Computed values

GGA-PBEsol run on Zn₂SSe (Cm, no. 8) finished: heat of formation = -0.74 eV/atom
MACE-MPA-0 (machine-learned potential) run on Mn₃CuAu₂Sn₂ (Amm2, no. 38) finished: heat of formation = 0.06 eV/atom
r²SCAN+D3(BJ)-ATM run on hexagonal La2O3 (P-3m1) finished: heat of formation = -3.72 eV/atom; vs expt.: formation enthalpy -1790 kJ/mol, or -3.72 eV/atom (A-type hexagonal, 298 K)
GGA-PBEsol run on titanium orthosilicate (P2₁, no. 4) finished: heat of formation = -2.93 eV/atom
SevenNet-0 (machine-learned potential) run on Bi₃Sb₃Se₅S₄, two-dimensional crystal finished: heat of formation = -0.32 eV/atom
GGA-PBEsol run on SnSi₃ (P3m1, no. 156) finished: heat of formation = 0.14 eV/atom
r²SCAN+D3(BJ) run on romarchite (tin(II) oxide), two-dimensional crystal, layer number N = 1 (remark: doubtful: it includes the strain energy of another functional's geometry) finished: heat of formation = -1.32 eV/atom
rev-vdW-DF2 run on ScGe₂SbSe₅ (P3m1, no. 156) finished: heat of formation = -0.67 eV/atom
DFT-LDA run on Li₄AlTaO₆ (Amm2, no. 38) (remark: doubtful: it includes the strain energy of another functional's geometry) finished: heat of formation = -2.73 eV/atom
r²SCAN+D3(BJ) run on SbAsI₆ (R3, no. 146), two-dimensional crystal, layer number N = 1 finished: heat of formation = -0.49 eV/atom
r²SCAN+rVV10 run on PdPt₃S₄ (Fmmm, no. 69) finished: heat of formation = -0.55 eV/atom
GGA-PBEsol run on α-cristobalite germanium oxide (P4₁2₁2, no. 92) (remark: doubtful: it includes the strain energy of another functional's geometry) finished: heat of formation = -1.62 eV/atom; vs expt.: GeO2 (phase not stated): formation enthalpy -580 kJ/mol (298 K)
PET-MAD-S 1.6 (machine-learned potential) run on In₃P₂As (C222₁, no. 20) finished: heat of formation = -0.38 eV/atom
r²SCAN run on zinc blende scandium(III) nitride finished: heat of formation = -1.85 eV/atom; vs expt.: ScN (Fm-3m): formation enthalpy -68 kcal/mol (298 K)
GGA-PBE run on Pb2ZrTiO6 (Amm2) finished: heat of formation = -2.39 eV/atom
GGA-PBEsol run on HfMn2 (P63/mmc) finished: heat of formation = -0.30 eV/atom; vs expt.: formation enthalpy -60.9 kJ/mol, or -0.2104 eV/atom (powder, high-temperature direct synthesis calorimetry)
GGA-PBE run on Sn₃SiGe₄ (P-43m, no. 215) finished: heat of formation = 0.06 eV/atom
PET-MAD-S 1.6 (machine-learned potential) run on Ti2C (R-3m) finished: heat of formation = -0.79 eV/atom
MACE-MPA-0 (machine-learned potential) run on Al₃InSb₃N (R3m, no. 160) finished: heat of formation = -0.17 eV/atom
SevenNet-l3i5 (machine-learned potential) run on ZnPbNP (P3m1) finished: heat of formation = 0.33 eV/atom
vdW-DF-cx run on Nb₄CrN₅ (I4/mmm, no. 139) (remark: not the ground state; doubtful: it includes the strain energy of another functional's geometry) finished: heat of formation = -1.28 eV/atom
DFT-LDA run on wurtzite magnesium selenide (P6₃mc, no. 186) (remark: doubtful: it includes the strain energy of another functional's geometry) finished: heat of formation = -1.28 eV/atom; vs expt.: MgSe (phase not stated): formation enthalpy -272.9 kJ/mol, or -1.414 eV/atom
PET-OMAD-S (machine-learned potential) run on Y₃Sc₂InN₆ (Pmm2, no. 25) finished: heat of formation = -1.56 eV/atom
PBE+D3(BJ) run on Hg3Zn5S8 (Pm) finished: heat of formation = -0.76 eV/atom